First-principles data

When Fe₄O₃F₅ [Cmcm] is calculated with r²SCAN+U, the Λ50 (r2SCAN+U phonon BTE, 300 K) is 19.0 nm and the four-phonon scattering fraction for heat-carrying modes at 300 K from the Boltzmann transport equation with r2SCAN+U is 8.5 %.
We ran HSE06 on Pb2SeS [R-3m] and found that its calculated VBM–CBM gap is 0.8 eV. As measured, PbS0.5Se0.5 (alloy, Fm-3m) has a band gap of 0.33 eV (300 K).
We ran r²SCAN+rVV10 on B2 LuCu and found that its enthalpy of formation is -0.3 eV per atom.
When hexagonal La2O2S [P-3m1] is calculated with Meep, on r²SCAN+rVV10 with the gap of HSE06, the wire-grid PER at 193 nm is 39.2 dB and the transmittance of the wire-grid polariser at a wavelength of 193 nm is 20 %.